tetragonal Ta₂Ru₄NiRh (P4/mmm) | r2SCAN meta-GGA | mean density of states in a window of roughly ±0.2 eV centred on EF 0.890 states/eV per atom
monoclinic Na₂VS₂F (C2/m), +3.38% [010]/[100] shear strain | optPBE-vdW | total magnetic moment per atom 0.00 Bohr magnetons per atom
monoclinic Ge₅Si₄C₃ (Pm), +5.4% [001]/[010] shear strain | MS2 | mean density of states in a window of roughly ±0.4 eV centred on EF 0.066 states/eV per atom
rhombohedral BaIrF₆ (R3̄m), uniaxial strain ε = +3% along [112̄0] | r2SCAN meta-GGA | volume 14.9 Å³/atom; vs observed: unstrained BaIrF6 (R-3): volume = 14.38 Å³/atom (293 K, diffraction)
trigonal SrPbMgH₆ (P3m1), +2.4% [0001]/[11̄00] shear strain | TM | median energy of optical transitions 4.479 eV
tetragonal CsLi₂Br₃ (P4̄m2) | r2SCAN+SOC | effective mass of electrons 0.36 m0
Ni2SiO4 (Fd-3m), -1% uniaxial strain along [111] | DFT (PBEsol) (remark: doubtful) | hole effective mass mh* harmonically averaged over directions 1.457 m0
tetragonal Sn₂TiO₄ (P4₂/mbc) | DFT (PBEsol) | effective mass of electrons 1.22 m0
VCuCd2 (P4/mmm) | r2SCAN meta-GGA (remark: not the ground state) | computed VBM–CBM gap 0.00 eV
Ca2NiN2 (I4/mmm), +3.6% shear strain between [001] and [110] | HSE06 hybrid DFT | average nearest-neighbor distance 2.032 Å | minimum first-shell distance around Ca 2.460 Å | longest Ca–neighbour distance in the first coordination sphere 2.529 Å
tetragonal SrNbPO₂ (P4/mmm) | r2SCAN meta-GGA | crystallographic density Dx 4.866 g/cm^3 | average nearest-neighbor distance 2.299 Å | cell parameter a 4.075 Å | c lattice constant 5.005 Å | average of the 2 shortest interatomic distances from the P site 2.502 Å
rhombohedral NiB₄ (R3̄m) | HSE06 hybrid DFT | volume 7.2 Å³/atom
hexagonal LuCo₃CuC (P6/mmm) | DFT (PBEsol) | volume 11.5 Å³/atom
tetragonal Sr₂RuSnO₆ (P4/mmm) | HSE06 hybrid DFT (remark: doubtful: the run may have ended in a false, metastable or unconverged electronic or spin state) | total magnetic moment per atom 0.01 Bohr magnetons per atom
Mg4Sn2STe5 (P3m1) | DFT (PBEsol) | mean density of states in a window of roughly ±0.4 eV centred on EF 0.061 states/eV per atom | Hill-averaged shear modulus GH 27.50 GPa | isotropic Young's modulus in the Voigt–Reuss–Hill (VRH) scheme 69.89 GPa | C11 84.93 GPa | C12 32.31 GPa | C13 35.65 GPa
orthorhombic MoCoGe (Pnma), P = 6 GPa | WC | mean density of states in a window of roughly ±0.4 eV centred on EF 0.892 states/eV per atom
tetragonal LaBiAl₂O₆ (P4/mmm) | r2SCAN meta-GGA | crystallographic density Dx 7.711 g/cm^3 | average nearest-neighbor distance 2.038 Å | cell parameter a 3.772 Å | c lattice constant 7.535 Å | average of the 12 shortest interatomic distances from the Bi site 2.664 Å
orthorhombic Pb₃SnS₂Se₂ (Pmm2) | DFT (PBEsol) | formation energy per atom -0.51 eV per atom
2H-VS₂ | rev-vdW-DF2 | computed VBM–CBM gap 0.00 eV
tetragonal La₂Rh₄FeP₃ (P4̄m2) | DFT (PBEsol) | volume 16.5 Å³/atom
rhombohedral Bi₃SbSeTe₅ (R3m) | PET-OMat-S+D3(BJ) (machine-learned potential) | C44 23.27 GPa | polycrystalline Poisson's ratio ν (Hill average) 0.290
TaNbV2GeSi (Pm) | DFT (PBEsol) | formation energy per atom -0.56 eV per atom
rhombohedral ordered AsGaS₁.₅Te₁.₅ (R3m), biaxially strained by -1% in the (0001) plane | rev-vdW-DF2 (remark: doubtful: the average over energy may be far from the value at the Fermi level itself, and can even change the other way) | mean density of states in a window of roughly ±0.2 eV centred on EF 0.222 states/eV per atom
tetragonal AgAuGa₂Se₄ (I4̄), uniaxial strain ε = +0.75% along [100] | r2SCANh | computed lowest direct bandgap 0.759 eV
rhombohedral BaMgAgGa (R3m) | DFT (PBEsol) | computed VBM–CBM gap 0.00 eV
orthorhombic Li₂PbGeS₃Se (Cmm2), Cm-ordered, unlike-pair fraction 44% | N12-SX | computed VBM–CBM gap 2.69 eV
rhombohedral VMn₂GaO₆ (R3), biaxially strained by -0.8% in the (0001) plane | HSE06 hybrid DFT | highest spin moment of any atom 4.267 μB
1T-TaTe2 (P-3m1) | r2SCAN+rVV10 | volume 27.5 Å³/atom; vs observed: TaTe2 (C2/m): volume = 26.32 Å³/atom (diffraction)
tetragonal VIr (P4/mmm), using the VCu cell parameters | r2SCAN meta-GGA | mean density of states in a window of roughly ±0.2 eV centred on EF 1.039 states/eV per atom | ⟨vF⟩ 5.334 10⁵ m/s | Hill-averaged shear modulus GH 145.4 GPa | isotropic Young's modulus in the Voigt–Reuss–Hill (VRH) scheme 394.8 GPa | C11 1004 GPa | C12 211.5 GPa
orthorhombic MgAgZn₂S₄ (Ama2) | PET-OMat-S (machine-learned potential) | frequency of the lowest Γ-point optical mode (negative values denote imaginary frequencies) 37.94 1/cm
monoclinic As₂Se₃ (C2/m), P = 4.5 GPa | rev-vdW-DF2 | computed lowest direct bandgap 0.438 eV; vs observed: As2Se3 (phase not stated) at ambient pressure: smallest direct gap = 2.2 eV (single crystal, optical absorption and photoconduction)
Sn6Te5Se (C2/m) | r2SCAN meta-GGA | formation energy per atom -0.28 eV per atom